Computed values

AgZn3 (Pnma) by r2SCAN, at 300 K with vibrations => r2SCAN volume at room temperature including vibrational effects 15.21 Å^3/atom
calcite-type aluminium orthoborate (R3̄c) by r2SCAN, at 300 K with vibrations => r2SCAN volume at room temperature including vibrational effects 8.01 Å^3/atom; vs experiment: volume 7.91 Å³/atom (diffraction)
ScSbO₄ (I4̄m2) by r2SCAN, at 300 K with vibrations => r2SCAN volume at room temperature including vibrational effects 13.39 Å^3/atom
yttrium gallium oxide (Y₄Ga₂O₉) (P2₁/c) by r2SCAN, at 300 K with vibrations => r2SCAN volume at room temperature including vibrational effects 14.15 Å^3/atom
chromium orthoborate (R3̄c) by r2SCAN, at 300 K with vibrations => r2SCAN volume at room temperature including vibrational effects 8.73 Å^3/atom; vs experiment: volume 8.59 Å³/atom (diffraction)
NdNbO4 (C2/c) by r2SCAN, at 300 K with vibrations => r2SCAN volume at room temperature including vibrational effects 13.64 Å^3/atom; vs experiment: volume 13.14 Å³/atom (diffraction)
Be₂GeO₄ (Pnnm) by r2SCAN, at 300 K with vibrations => r2SCAN volume at room temperature including vibrational effects 8.07 Å^3/atom
Mg3Ta6O11 (P-3m1) by r2SCAN, at 300 K with vibrations => r2SCAN volume at room temperature including vibrational effects 11.91 Å^3/atom